Computed values

formula, symmetry, system, method, remark, result, experiment
rhombohedral ordered In0.5Ga0.5S, R3m, "atomically thin sheet, 4 layers", DFT-LDA, doubtful, E_vac − E_VBM 6.4 eV, -
AlInGa2P3As, Pm, -, PET-OMat-S (machine-learned potential), -, mean atomic volume 23 Å^3/atom, -
rhombohedral chromium(III) bromide, R-3, "atomically thin sheet, 1 layer", HSE06 hybrid DFT, -, E_vac − E_VBM 7.5 eV, -
(0 1 0) orthorhombic TiVO4 surface, Cmmm, 9.9 Å film, vdW-DF2, doubtful: it includes the strain energy of another functional's geometry, surface energy per unit area 0.6 J m-2, -
(11-20) rhombohedral ordered In0.8Al0.2P0.6As0.4 surface, R3m, 6.3 Å film, HSE06 hybrid DFT, -, computed minimum direct band gap 1.422 eV, -
(1 0 0) tetragonal InGaTe5 surface, I-4, 11.9 Å film, HSE06@PBE, -, computed minimum direct band gap 1.684 eV, -
cubic Ca3AsCl3, Pm-3m, "O-for-Cl substitution, 1 in 12", DFT-LDA, doubtful, substitution energy E_sub 1.0 eV, -
monoclinic ordered Ti0.5Zr0.5Te2, P2/m, "atomically thin sheet, 2 layers", rev-vdW-DF2, -, work function Φ 5.1 eV, -
(1 0 0) orthorhombic ordered Zr0.5Ti0.5Si surface, Pmn2_1, 5.6 Å film, AM05, doubtful: it includes the strain energy of another functional's geometry, surface energy per unit area 2.1 J m-2, -
rhombohedral Y2Sc2InN5, R3m, -, DFT (PBEsol), -, unit-cell parameter a 3.312 Å; length of lattice vector c 39.99 Å, -
gallium(II) selenide, -, "neutral Ga-site vacancy (site 1 of 3) in a sheet, 36-atom cell", DFT (PBEsol), -, thickness between the outermost atoms 5.459 Å; mean outward relaxation of the nearest neighbours around the defect -0.442 Å; maximum atomic displacement in the host lattice 0.738 Å, -
otavite (CdCO3), R-3c, -, DFT (PBEsol), -, low-frequency dielectric constant 10, -
MnFe2, Fmmm, "(001) surface, 6.0 Å film", DFT (PBE), -, net magnetic moment μ 1.8 μ_B/atom, -
Cd6SSe2Te3, P3m1, "neutral Se-on-Te antisite (site 3 of 3), 36-atom cell", HSE06@PBE, -, computed largest gap near EF 0.841 eV; computed occupied-unoccupied gap 0.841 eV, -
(1 0 0) tetragonal LaFeSi surface, P4/nmm, 12.1 Å film, DFT (PBE), doubtful, work function Φ 3.2 eV, LaFeSi (P4/nmm): work function 3.2 eV (powder)
Janus PtSSe, -, "atomically thin sheet, 2 layers", r2SCAN meta-GGA, doubtful, E_vac − E_VBM 6.0 eV, -
rhombohedral GeSb2Se4, R3m, -, DFT-LDA, -, formation enthalpy -0.3 eV atom⁻¹, -
(0 1 0) monoclinic ScAlGaN3 surface, C2/c, 13.9 Å film, DFT (PBE), -, mean nearest-neighbour (NN) spacing 2.058 Å; film thickness t from the outermost nuclear positions 12.22 Å; shortest interatomic contact 1.989 Å, -
cubic diamond (carbon), -, "neutral H interstitial, 54-atom cell", DFT (PBE), -, maximum site-projected spin moment 0.416 μB, -
aurostibite (gold diantimonide), -, "(0 0 1) face, 10.0 Å film", r²SCAN+rVV10, -, DOS within ~0.2 eV of EF 0.344 states/eV per atom, -
C15 NaAu2, -, "Cd-for-Na substitution, 1 in 8", DFT (PBEsol), -, DOS within ~0.4 eV of EF 0.251 states/eV per atom, -
(1 0 0) tetragonal Y2Pd2Pb surface, P4/mbm, 11.6 Å film, DFT (PBEsol), -, work function Φ 3.1 eV, -
monoclinic Ge3Si3P4As2, Cm, "atomically thin sheet, 2 layers", HSE06@PBE, doubtful, electron affinity (EA) 3.6 eV, -
orthorhombic InAl2Sb3, Imm2, -, PET-OMAD-S (machine-learned potential), -, mean atomic volume 31 Å^3/atom, -